[HSE06+D3(BJ)] TiVNb2S8 (P-3m1): DOS near E_F (about ±0.4 eV) = 0.339 states/eV per atom, spin polarization near E_F = 21.18 %, highest spin magnetic moment among all atomic sites = 1.162 Bohr magnetons
[PBEsol] NpGa3 intermetallic (P4/mmm, #123), +1.5% axial strain in the [110] direction (remark: not the ground state): DOS near E_F (about ±0.4 eV) = 1.724 states/eV per atom, highest spin magnetic moment among all atomic sites = 3.329 Bohr magnetons, ΔE vs. the undeformed cell = 1.704 meV atom⁻¹, uniaxial normal stress (compression negative) = 2.027 GPa [measured: unstrained NpGa3 (Pm-3m): ordered moment 1.56 μB (polycrystal, for Np, 237Np Mössbauer hyperfine field)]
[LDA] PI5 (P4/nmm, #129) (remark: doubtful): DOS near E_F (about ±0.4 eV) = 0.762 states/eV per atom
[r²SCAN+SOC] Ti2NbCu12 intermetallic (I4/m, #87): DOS near E_F (about ±0.4 eV) = 0.543 states/eV per atom
[GAM] NiPdIn2 (Pmm2), -1% biaxial strain in the (001) plane: DOS near E_F (about ±0.4 eV) = 0.428 states/eV per atom, ΔE vs. the undeformed cell = 2.538 meV atom⁻¹, mean in-plane stress (negative in compression) = -2.241 GPa
[SCAN+rVV10] Hf2Zn3Si (hafnium zinc silicide) (Fmmm, #69): DOS near E_F (about ±0.4 eV) = 0.298 states/eV per atom
[PBEsol] V2Pd2GeSi (Pmc21), on the lattice of Ta2Pd2GeSi: DOS near E_F (about ±0.4 eV) = 0.934 states/eV per atom, spin polarization near E_F = 32.75 %, VRH shear modulus G = 43.54 GPa, isotropic Young's modulus in the Voigt–Reuss–Hill (VRH) scheme = 117.4 GPa, highest spin magnetic moment among all atomic sites = 0.883 Bohr magnetons, Voigt-Reuss-Hill Poisson ratio ν_VRH = 0.348
[HSE12s+SOC] NiRuAl3 (I4mm): DOS near E_F (about ±0.4 eV) = 0.221 states/eV per atom
[r²SCAN] TaPt6Ga intermetallic (Cmmm, #65): DOS near E_F (about ±0.4 eV) = 0.295 states/eV per atom, energy relative to the P4/mmm ordering = 24.15 meV atom⁻¹
[r²SCAN] Cu4SiGeTe6 (Cm): DOS near E_F (about ±0.4 eV) = 0.200 states/eV per atom
[HISS] Ni2Cu7Sn3 (Imm2): DOS near E_F (about ±0.4 eV) = 0.243 states/eV per atom
[r²SCAN] W4Cr9 intermetallic (R-3m, #166), -2.4% (0001) biaxial strain, out-of-plane dimension fixed: DOS near E_F (about ±0.4 eV) = 0.986 states/eV per atom, mean in-plane stress (negative in compression) = -18.51 GPa
[HSE03] Ni3Cu6Sn2Bi intermetallic (P3m1, #156): DOS near E_F (about ±0.4 eV) = 0.288 states/eV per atom
[optB86b-vdW] CrAl12 intermetallic (Im-3, #204), fixed CrPd12 cell: DOS near E_F (about ±0.4 eV) = 0.381 states/eV per atom
[PBEsol] Li3MgRh4Zn4 (Cm): DOS near E_F (about ±0.4 eV) = 0.499 states/eV per atom, VRH shear modulus G = 40.31 GPa, isotropic Young's modulus in the Voigt–Reuss–Hill (VRH) scheme = 108.1 GPa, Voigt-Reuss-Hill Poisson ratio ν_VRH = 0.340, polycrystalline longitudinal sound velocity = 4.713 km/s, isotropic aggregate V_S = 2.318 km/s
[r²SCAN] NbTe (niobium telluride) (P63/mmc, #194): DOS near E_F (about ±0.4 eV) = 0.643 states/eV per atom
[PBEsol] CoPt6Fe5 (Cmmm), at 5 GPa: DOS near E_F (about ±0.4 eV) = 0.835 states/eV per atom, spin polarization near E_F = -34.26 %, highest spin magnetic moment among all atomic sites = 2.888 Bohr magnetons
[MS-B86bl] La4SbSe2S (Fmmm, #69): DOS near E_F (about ±0.4 eV) = 0.542 states/eV per atom
[LAK] WHfSi2C4 (P3m1, #156), P3m1-ordered, unlike-pair fraction 30%: DOS near E_F (about ±0.4 eV) = 0.284 states/eV per atom
[LDA] Zn7S5SeTe (R3m, #160): DOS near E_F (about ±0.4 eV) = 0.138 states/eV per atom
[rev-vdW-DF2] Zn2CrS4 (zinc chromium sulfide) (Ama2, #40): DOS near E_F (about ±0.4 eV) = 0.359 states/eV per atom, spin polarization near E_F = 89.45 %, highest spin magnetic moment among all atomic sites = 2.034 Bohr magnetons, energy relative to the I-42m ordering = 108.9 meV atom⁻¹
[PBEsol] ordered Hf2PdAs0.75P0.25 (Cm, #8): DOS near E_F (about ±0.4 eV) = 0.613 states/eV per atom
[BEEF-vdW] CeSb5 (C2/m): DOS near E_F (about ±0.4 eV) = 1.520 states/eV per atom
[AM05] Fe13Sn3 intermetallic (Pm-3m, #221): DOS near E_F (about ±0.4 eV) = 0.879 states/eV per atom, spin polarization near E_F = -26.92 %, highest spin magnetic moment among all atomic sites = 2.649 Bohr magnetons
[HSE06] Ni2AgPb intermetallic (P4/mmm, #123): DOS near E_F (about ±0.4 eV) = 0.392 states/eV per atom
[r²SCAN] PtNi intermetallic (R-3m, #166), spin-paired calculation: DOS near E_F (about ±0.4 eV) = 1.757 states/eV per atom
[vdW-DF-C09] Au9ZnGa2 intermetallic (P4/mmm, #123): DOS near E_F (about ±0.4 eV) = 0.359 states/eV per atom
[GAM] HfNi6Ge6 (hafnium nickel germanide) (P6/mmm, #191), +0.75% equibiaxial strain in (0001): DOS near E_F (about ±0.4 eV) = 0.583 states/eV per atom, ΔE vs. the undeformed cell = 1.419 meV atom⁻¹, mean in-plane stress (negative in compression) = 2.569 GPa
[r²SCAN] Nb10Ge7 (niobium germanide) (P-31m, #162): DOS near E_F (about ±0.4 eV) = 0.498 states/eV per atom, VRH shear modulus G = 96.67 GPa, isotropic Young's modulus in the Voigt–Reuss–Hill (VRH) scheme = 247.1 GPa, C11 = 338.1 GPa, C12 = 123.0 GPa, C13 = 103.9 GPa
[r²SCAN] MgY2Ag intermetallic (P4mm, #99): DOS near E_F (about ±0.4 eV) = 0.992 states/eV per atom
[HSE06] FeCoMn intermetallic (Pnma, #62), -1% axial strain in the [010] direction: DOS near E_F (about ±0.4 eV) = 0.614 states/eV per atom, ΔE vs. the undeformed cell = 1.759 meV atom⁻¹, uniaxial normal stress (compression negative) = -5.575 GPa
[LDA] CuCoF4 (copper cobalt fluoride) (Immm, #71): DOS near E_F (about ±0.4 eV) = 0.989 states/eV per atom, spin polarization near E_F = -9.87 %, highest spin magnetic moment among all atomic sites = 2.675 Bohr magnetons